{"formula": "Sc4As3Te", "sg": "Cmmm", "xc": "DFT (r2SCAN)", "ε2^inter(0.5 eV)": 2.5, "ε2^inter(0.75 eV)": 2.1, "ε2^inter(1 eV)": 4.3, "ε2^inter(1.25 eV)": 8.1, "ε2^inter(1.5 eV)": 9.2, "ε2^inter(2 eV)": 9.5}
{"formula": "tetragonal Nb4CoGa", "sg": "P4/mcc", "xc": "DFT (r2SCAN)", "reflectance at 450 nm [%]": 55, "reflectance at 550 nm [%]": 57, "reflectance at 633 nm [%]": 61, "reflectance at 650 nm [%]": 61}
{"formula": "tetragonal Y2Ni3CuAl4", "sg": "P-4m2", "xc": "DFT (r2SCAN)", "PDOS(EF) of yttrium 4d orbitals per eV per atom of Y": 0.97, "PDOS(EF) of nickel 3d orbitals per eV per atom of Ni": 0.61, "PDOS(EF) of copper 3d orbitals per eV per atom of Cu": 0.12, "PDOS(EF) of aluminum 3p orbitals per eV per atom of Al": 0.56}
{"formula": "hexagonal NbRuSn", "sg": "P-62m", "xc": "DFT (r2SCAN)", "E_f [eV/atom]": -0.2}
{"formula": "monoclinic K3La2CeSe6", "sg": "C2/m", "xc": "r2SCAN+rVV10 shifted to the HSE06 gap", "long-wavelength index of refraction": 2.06, "optical dielectric constant": 4.23, "n at 589 nm": 2.12, "long-wavelength birefringence": 0.101, "optical anisotropy Δn (589 nm)": 0.117, "reciprocal dispersive power": 24}
{"formula": "RaAc2MnS5", "sg": "I4/mcm", "xc": "r2SCAN+rVV10", "average Bader charge of Ra [e]": 1.56, "average Bader charge of Mn [e]": 1.16, "average Bader charge of Ac [e]": 2.05, "average Bader charge of S [e]": -1.36}
{"formula": "tetragonal SmZn2Al2", "sg": "I4/mmm", "xc": "DFT (r2SCAN)", "reflectance at 450 nm [%]": 59, "reflectance at 550 nm [%]": 55, "reflectance at 633 nm [%]": 57, "reflectance at 650 nm [%]": 57}
{"formula": "rhombohedral Li2BaMg2Ge2", "sg": "R-3m", "xc": "DFT (r2SCAN)", "volume [A^3/atom]": 23, "experimental value": "volume = 22.88 Å³/atom (298 K, diffraction)"}
{"formula": "trigonal Ca3LaAl8", "sg": "P3m1", "xc": "DFT (r2SCAN)", "CIELAB lightness L*": 82, "CIE a*": 1, "CIE b*": 0.00, "CIELAB chroma C*": 1}
{"formula": "monoclinic Ba2Ca(BO3)2", "sg": "C2/m", "xc": "hybrid DFT (HSE06)", "calculated Eg^dir [eV]": 5.89, "calculated Eg^SOC [eV]": 5.90}
{"formula": "fluorpyromorphite (Pb5(PO4)3F)", "xc": "DFT (r2SCAN)", "calculated bandgap [eV]": 4.2}
{"formula": "tetragonal Pd9SnSb2", "sg": "P4/mmm", "xc": "DFT (r2SCAN)", "ħω_p [eV]": 3.73, "r.m.s. Fermi speed [×10⁵ m/s]": 4.00, "electrical resistivity times electron MFP [×10⁻¹⁶ Ω m²]": 15.6, "min. plasma freq. [eV]": 3.14, "maximum Drude plasma frequency [eV]": 4.00, "product of bulk resistivity and mean free path (ρ0λ) along the optimal axis [×10⁻¹⁶ Ω m²]": 13.3}